Calculated properties

When Cu3PAs (Pmm2) is calculated with WC (remark: doubtful: it includes the strain energy of another functional's geometry), the E_f is 0.08 eV per atom. We ran PBE on MnFeCo3Ni3 (P-4m2) and found that its computed electronic band gap is 0.00 eV. We ran PBEsol on ordered CaZrSe1.5Te1.5 (Amm2) and found that its electronic density of states near the Fermi level (within about 0.2 eV) is 0.193 states/eV per atom. We ran PET-OMat-S (machine-learned potential) on SrAg4PSb (R3m) (-3% biaxial strain in the (0001) plane) and found that its atomic volume is 21.3 A^3/atom. We ran PBEsol on CrNbN2 (P4/mmm) (-0.8% uniaxial strain along [001]) and found that its mean transverse normal strain is 0.117 %. When ZrCl4 (P2/c) is measured, the volume is 27.82 Å³/atom (diffraction). When zirconium tetrachloride (P2/c) is calculated with PBE+D3(BJ) (remark: doubtful), the atomic volume is 27.2 A^3/atom. When ordered In0.2Ga0.4Al0.4Sb (Imm2) (+1% biaxial strain in the (100) plane) is calculated with MACE-MPA-0 (machine-learned potential), the atomic volume is 31.4 A^3/atom. In the lab, unstrained SiO2 (phase not stated) shows a band gap of 9.0 eV (300 K). We ran GLLB-SC on high quartz (silica) (+0.5% uniaxial strain along [1-100]) and found that its computed electronic band gap is 9.81 eV.